MoAlB4 (#71), C at the B position (C(B)), substituted fraction x = 1/16 by r2SCAN+SOC (remark: doubtful: it includes the strain energy of another functional's geometry) -> substitution energy 1.62 eV
Mg5VO6 (#12), (010) slab, 4.5 Å thin film by mBEEF -> net magnetic moment 0.18 μB/atom
laurionite-type BaHOCl, (010) slab, 4.8 Å thin film by HSE12 -> ionization energy 7.23 eV
FeRuP2 (C2) by DFT (LDA) -> computed band gap 0.00 eV
BaPt2Ga2 (P4/nmm), (100) surface, 8.9 Å film by r2SCAN+D3(BJ)+SOC -> work function 3.38 eV
YAg6Al4 (#187), Zn at the Ag position (Zn(Ag)) (4-fold site), substituted fraction x = 1/18 by BEEF-vdW -> density of states within about 0.4 eV of the Fermi level 0.315 states/eV per atom
TiVC (#160), (11-20) slab, 6.0 Å thin film by DFT-PBEsol -> computed band gap 0.00 eV
MoNi9Al2 (#123), Zn at the Ni position (Zn(Ni)) (site 3 of 4), substituted fraction x = 1/36 by vdW-DF3-opt1 (remark: doubtful: the average over energy may be far from the value at the Fermi level itself, and can even change the other way) -> density of states within about 0.4 eV of the Fermi level 0.646 states/eV per atom
digallium pentatelluride (Ga2Te5) (#87), Mg at the Te position (Mg(Te)) (4-fold site), substituted fraction x = 1/40 by DFT-r2SCAN -> substitution energy -1.47 eV
TiRhPdGa (#119), Sn at the Ga position (Sn(Ga)), substituted fraction x = 1/8 by HSE12s -> density of states within about 0.4 eV of the Fermi level 0.430 states/eV per atom
Ti3Nb3Rh4Cu4Al2 (#42) by DFT-r2SCAN -> density of states within about 0.4 eV of the Fermi level 0.722 states/eV per atom, energy of mixing from Ti3Rh2Cu2Al and Nb3Rh2Cu2Al in the Pmm2 structure -2.881 meV/atom
ordered Cd0.2Hg0.8S0.2Se0.8 (#119), (100) slab, 4.3 Å thin film by DFT (LDA) -> ionization energy 5.59 eV
Ti2TaMoSi4 (#25), neutral Mo-on-Ti antisite defect (Mo(Ti)) (next to 4 Mo, 6 Si and 2 Ti), 32-atom supercell, referenced to the pure elements by PET-OMAD-S (machine-learned potential) -> formation energy 0.94 eV
hexagonal close-packed tin by DFT-PBEsol -> volume 26.3 Å³/atom; vs expt.: Sn (I41/amd): volume 27.06 Å³/atom (298 K, diffraction)
SrMgZn (P-6m2) by rev-vdW-DF2 -> density of states within about 0.4 eV of the Fermi level 0.760 states/eV per atom
hexagonal cadmium selenide by DFT-PBEsol -> bulk modulus 52 GPa; vs expt.: bulk modulus 53 GPa (wurtzite)
Ba2TiRuO6 (#123) by DFT-r2SCAN -> lattice constant a 3.978 Å, lattice constant c 8.043 Å
Ba2AgO3 (#71), C at the O position (C(O)) (next to 2 Ag), substituted fraction x = 1/15 by DFT-HSE06 (remark: doubtful: the cell isn't fully relaxed) -> substitution energy 7.00 eV
CsO3 (P21/c), (100) surface, 11.6 Å film by DFT-HSE06 (remark: doubtful: the cells may differ in a second way, such as a distortion that only some of them made, so their differences needn't come from the stated change) -> computed band gap 0.57 eV
ZrPdNiSn (#216), (110) slab, 6.8 Å thin film by DFT-r2SCAN -> surface energy 1.45 J/m2
BaScSi (#129), (100) slab, 4.8 Å thin film by MGGAC -> density of states within about 0.2 eV of the Fermi level 1.459 states/eV per atom
GaAlSe3 (#36), two-dimensional crystal, 2 ML by HISS+SOC -> computed band gap 3.14 eV
AgCd2InS4 (#8) by DSH -> computed widest gap near the Fermi level 1.715 eV, computed gap between filled and empty levels 1.715 eV
Mn4Rh8AlSi3 (#221) by SevenNet-0 (machine-learned potential) -> formation energy -0.60 eV/atom